DFT results

We ran GGA-PBEsol on In2Al3N2As3 (R3m) and found that its theoretical band gap is 0.0 eV.
We ran SevenNet-0 (machine-learned potential) on Ag2ScAlO4 (P-3m1) and found that its formation energy is -2.1 eV per atom.
When YVCoAu (Amm2) is calculated with rSCAN, the density of states within about 0.2 eV of the Fermi level is 0.637 states/eV per atom and the mean Fermi velocity is 2.557 10⁵ m/s.
We ran PBE+U on Gd$_3$Al$_5$SnO$_{14}$ (P321, No. 150) and found that its volume is 12 Å³ per atom.
When CaGeV2O8 (C2/c) is calculated with PBE+U, the formation energy is -2.5 eV per atom.
We ran SevenNet-l3i5 (machine-learned potential) on Ir$_2$Si$_3$ (P$\bar{3}$m1, No. 164) and found that its formation energy is -0.5 eV per atom.
When antimony trisulfide (R$\bar{3}$m, No. 166) ((0001) biaxial strain, ε$_∥$ = +1.5%, ε$_⊥$ = 0) is calculated with PBE+D3(BJ), the mean distance to the nearest neighbour is 2.720 Å, the shortest distance from Sb to its first shell of neighbours is 2.679 Å and the longest distance from Sb to its first shell of neighbours is 2.887 Å.
We ran GGA-PBEsol on Al2B3N4P (Imm2) and found that its volume is 9 Å³ per atom.
We ran GGA-PBEsol on ordered CdS$_{0.5}$Se$_{0.25}$Te$_{0.25}$ (Cm, No. 8) and found that its electron effective mass is 0.07 electron masses.
When HfSnSi$_2$O$_8$ (I$\bar{4}$m2, No. 119) is calculated with MACE-MPA-0 (machine-learned potential), the shear modulus (Hill average) is 90.91 GPa, the Young's modulus (Hill average) is 237.6 GPa, the elastic constant C11 is 361.4 GPa, the elastic constant C12 is 69.29 GPa, the elastic constant C13 is 143.4 GPa and the elastic constant C33 is 444.6 GPa.
We ran LDA on SnSb$_2$Se$_2$Te$_2$ (R3m, No. 160) (+3% uniaxial strain parallel to [1$\bar{1}$00]) and found that its volume is 29 Å³ per atom.
We ran WC on KBaF3 (Pm-3m) and found that its electron effective mass is 0.47 electron masses.
When InAl2BP4 (P3m1) (+0.75% uniaxial strain along [0001]) is calculated with r²SCAN, the lattice constant a is 3.767 Å, the lattice constant c is 12.78 Å, the density is 3.209 g/cm³, the mean distance to the nearest neighbour is 2.259 Å, the shortest distance from Al to its first shell of neighbours is 2.336 Å and the longest distance from Al to its first shell of neighbours is 2.392 Å.
When NaCdBO$_3$ (C2/c, No. 15) is calculated with SevenNet-l3i5+D3(BJ) (machine-learned potential), the volume is 12 Å³ per atom.
When ordered CuTa$_{0.5}$Nb$_{0.5}$O$_3$ (R3, No. 146) is calculated with GGA-PBE, the density is 7.300 g/cm³, the mean distance to the nearest neighbour is 2.006 Å, the lattice constant a is 5.222 Å, the lattice constant c is 14.36 Å and the mean distance from the Cu site to its 6 nearest neighbours is 2.448 Å.
When Ag3Al4 (I4/mmm) is calculated with GGA-PBEsol (remark: doubtful), the density of states within about 0.2 eV of the Fermi level is 0.307 states/eV per atom.
When Ca2Ge (P63/mmc) (at 8 GPa) is calculated with PET-MAD-S 1.6 (machine-learned potential), the volume is 23 Å³ per atom. As measured, Ca2Ge (P63mc) at ambient pressure has a volume of 31.39 Å³/atom (diffraction).
When AgHgAsS$_3$ (Cc, No. 9) (-4.5% isotropic strain within the (001) plane) is calculated with r²SCAN, the hole mass (harmonic mean over directions) is 1.065 m_e, the energy relative to the unstrained cell is 20.31 meV/atom and the mean in-plane stress, positive in tension is -3.076 GPa.
When W$_2$Si$_3$ (Fmmm, No. 69) is calculated with PET-OMAD-S (machine-learned potential), the volume is 14 Å³ per atom.
We ran r²SCAN on ZrTi$_5$ (P$\bar{6}$m2, No. 187) (at a pressure of 20 GPa) and found that its volume is 16 Å³ per atom.
When Na$_2$Nb$_2$O$_3$Se$_3$ (R3, No. 146) is calculated with MACE-MPA-0 (machine-learned potential) (remark: without LO-TO splitting), the highest zone-center phonon is 532 cm⁻¹.
We ran GW (G0W0 from PBE) on GaAl$_2$Sb$_3$ (P3m1, No. 156) and found that its theoretical smallest direct gap is 1.006 eV.
We ran GGA-PBE on CuGaSTe (I212121) (-2.4% biaxial strain in the (010) plane) (remark: doubtful: the gap is so narrow that the bands may be inverted) and found that its hole mass (harmonic mean over directions) is 0.125 m_e.
When ordered YTa$_{0.5}$Nb$_{0.5}$O$_4$ (C2, No. 5) is calculated with MACE-MPA-0 (machine-learned potential), the bulk modulus is 141 GPa.
When FeSi-type cobalt monosilicide is calculated with GFN1-xTB (tight binding), the longitudinal speed of sound in a polycrystal is 6.840 km/s, the transverse speed of sound in a polycrystal is 3.441 km/s and the elastic Debye temperature is 509.1 K. Experimentally, CoSi (P213) has a Debye temperature of 625 K (single crystal, from elastic constants, from measured low-temperature elastic constants).
We ran GGA-PBEsol on Ga$_6$AlAs$_7$ (R3m, No. 160) (-1.5% uniaxial strain parallel to [1$\bar{1}$00]) and found that its volume is 23 Å³ per atom.
When Ba2TiTaO6 (P4/mmm) is calculated with GGA-PBEsol, the lattice constant a is 4.039 Å, the lattice constant c is 8.088 Å, the density is 7.544 g/cm³ and the mean distance to the nearest neighbour is 2.168 Å.
When LuPdGe (P63mc) is calculated with GGA-PBE, the volume is 19 Å³ per atom.
We ran GGA-PBEsol on Sr$_2$BiNbO$_6$ (Pmm2, No. 25) and found that its volume is 17 Å³ per atom.
We ran GGA-PBEsol on Ga2AlN3 (Immm) and found that its volume is 9 Å³ per atom.
When ordered GaP$_{0.5}$Sb$_{0.5}$ (P$\bar{4}$m2, No. 115) is calculated with MACE-MPA-0 (machine-learned potential), the elastic constant C44 is 46.28 GPa, the Poisson's ratio (Hill average) is 0.274, the Vickers hardness (empirical estimate) is 4.860 GPa, the longitudinal speed of sound in a polycrystal is 4.609 km/s, the transverse speed of sound in a polycrystal is 2.574 km/s and the elastic Debye temperature is 291.9 K.
We ran GGA-PBEsol on half-Heusler DyPtBi and found that its magnetic moment is 1.6 μB per atom.